First-principles data

We ran DFT-PBEsol on Fe2Ta (Fd-3m, no. 227) and found that its volume per atom is 12.5 Å3/atom.
When AlScYN3 (Cm, no. 8) is calculated with PET-OMat-S (machine-learned potential), the formation energy per atom is -1.50 eV atom⁻¹.
When BiZnPbCl (P-6m2, no. 187) (-2% biaxial strain in the (0001) plane) is calculated with rev-vdW-DF2 (remark: doubtful), the energy relative to the unstrained structure is 8.140 meV atom⁻¹.
When AlN (F-43m) (+2% biaxial strain in the (111) plane) is calculated with MACE-MPA-0+D3(BJ) (machine-learned potential), the volume per atom is 10.8 Å3/atom. Experimentally, unstrained AlN (P63mc) has a volume of 10.43 Å³/atom (diffraction).
We ran PET-MAD-S 1.6 (machine-learned potential) on Rb2PbSnI6 (P4/mmm) (remark: without LO-TO splitting) and found that its maximum zone-center phonon frequency (no LO-TO splitting) is 124 cm⁻¹.
When CdK2SiSe4 (I-4, no. 82) is calculated with MS2, the calculated minimum direct energy gap is 2.509 eV.
We ran DFT-PBEsol on BaTiO3 (Amm2) and found that its lattice parameter a is 3.961 Å, its lattice constant b is 5.684 Å, its c lattice constant is 5.707 Å, its volumetric mass density is 6.028 g/cm3 and its mean nearest-neighbour (NN) spacing is 2.071 Å. As measured, BaTiO3 (Amm2) has a = 3.984, b = 5.674, c = 5.692 Å (diffraction, on the paper's own axes). As measured, BaTiO3 (P4mm) has a density of 5.9 g/cm³ (single crystal, given as specific gravity).
When W3Zr2N5 (R-3m, no. 166) (at 20 GPa) is calculated with DFT-PBEsol, the DOS within ~0.2 eV of E_F is 0.405 states/eV per atom.
When cubic BaZrO3 (Pm-3m) (started as Pm-3m) is calculated with HSE06@PBE, the calculated minimum direct energy gap is 5.233 eV. Experimentally, BaZrO3 (Pm-3m) has a smallest direct gap of 5.3 eV (cubic perovskite, Γ-Γ).
We ran DFT-PBEsol on ordered Hf0.75Zr0.25O2 (Pmm2, no. 25) and found that its calculated minimum direct energy gap is 4.375 eV.
When ordered In0.75Ga0.25P (Cm, no. 8) is calculated with DFT-PBEsol, the volume per atom is 24.0 Å3/atom.
When Sn2KCsCl6 (P4/mmm, no. 123) is calculated with PET-OMat-S (machine-learned potential), the min. optical phonon freq. at Γ (imag. as negative) is -52.14 cm⁻¹.
When Co4InTl (P-6m2) (at 2 GPa) is calculated with DFT (r2SCAN), the magnetization M is 1.03 Bohr magnetons per atom.
We ran revPBE+D3 on MgBr2 (R-3m, no. 166) (on the lattice of MgCl2) and found that its bulk modulus K is 62 GPa.
We ran DFT-PBE on a 2D sheet of SnHfS4 and found that its mean nearest-neighbour (NN) spacing is 2.565 Å, its vertical height h between the lowest and highest atoms is 2.926 Å, its lattice parameter a is 3.662 Å, its lattice constant b is 6.437 Å and its average nearest-neighbor distance at the 6-coordinate Hf site is 2.573 Å.
When double perovskite AgCs2AsBr6 is calculated with PET-OMat-S (machine-learned potential), the bulk modulus K is 24 GPa.
We ran revTPSS on Cu3PAs (P-6m2, no. 187) and found that its DOS within ~0.2 eV of E_F is 0.758 states/eV per atom.
When ordered Zr0.25Ti1.75N (Cm, no. 8) (+2% biaxial strain in the (001) plane) is calculated with PW91, the volume per atom is 13.2 Å3/atom.
When CuCdVF6 (P-31c) is calculated with DFT (r2SCAN), the magnetization M is 0.22 Bohr magnetons per atom.
When TiZrSr2O6 (Fm-3m, no. 225) (+1% biaxial strain in the (111) plane) is calculated with PET-OMat-S+D3(BJ) (machine-learned potential), the energy relative to the unstrained structure is 2.490 meV atom⁻¹ and the mean in-plane normal stress in the tension-positive convention is 3.003 GPa.
When ordered AlP0.75As0.25 (P-4m2, no. 115) is calculated with DFT-PBE, the formation energy per atom is -0.59 eV atom⁻¹.
When ordered W0.5Mo0.5Te2 (P-6m2, no. 187) (+1.5% biaxial strain in the (0001) plane) is calculated with rev-vdW-DF2, the lattice parameter a is 3.603 Å, the c lattice constant is 14.00 Å, the volumetric mass density is 8.338 g/cm3, the mean nearest-neighbour (NN) spacing is 2.751 Å, the shortest Mo–X distance (X in the first shell) is 2.749 Å and the maximum first-shell bond length around molybdenum is 2.749 Å.
We ran DFT-PBE on rocksalt TiN (+1% uniaxial strain along [001]) and found that its volume per atom is 9.6 Å3/atom. As measured, unstrained TiN (Fm-3m) has a volume of 9.51 Å³/atom (diffraction).
We ran DFT-PBE on PtNa2O2 (Immm, no. 71) and found that its electron effective mass is 0.88 m0.
We ran DFT-PBE on PtCeSi2 (Cmcm, no. 63) and found that its volume per atom is 19.0 Å3/atom. In experiments on PtCeSi2 (Cmcm), the volume is 18.99 Å³/atom (diffraction).
We ran hybrid DFT (HSE06) on a 2D sheet of W3S5Te and found that its calculated minimum direct energy gap is 2.415 eV.
When a 2D sheet of ordered Bi2S1.5Te1.5 (+0.8% biaxial strain in its plane) is calculated with PBE+D3(BJ) (remark: doubtful), the harmonic mean of the directional hole effective masses is 0.286 m0.
When Nb3Sb (Pm-3n) (-1.2% biaxial strain in the (001) plane) is calculated with CHGNet 0.3.0 (machine-learned potential), the min. optical phonon freq. at Γ (imag. as negative) is 73.44 cm⁻¹.
We ran PBE+D3(BJ) on ordered Ga0.5Al0.5P (P3m1, no. 156) and found that its min. optical phonon freq. at Γ (imag. as negative) is 88.80 cm⁻¹.
We ran DFT-PBE on VCr3C4 (Pmmm) and found that its DOS within ~0.2 eV of E_F is 0.926 states/eV per atom, its spin polarization near the Fermi level is 38.36 % and its maximum local spin moment is 1.036 μB.
We ran r²SCAN+rVV10 on ordered Sn0.3Ge0.3Si0.4 (Imm2, no. 44) (-0.75% uniaxial strain along [010]) (remark: doubtful) and found that its DOS within ~0.2 eV of E_F is 0.061 states/eV per atom.
When NdO2 (Fm-3m) (at 4 GPa) is calculated with HSEsol, the calculated band gap E_g is 0.00 eV.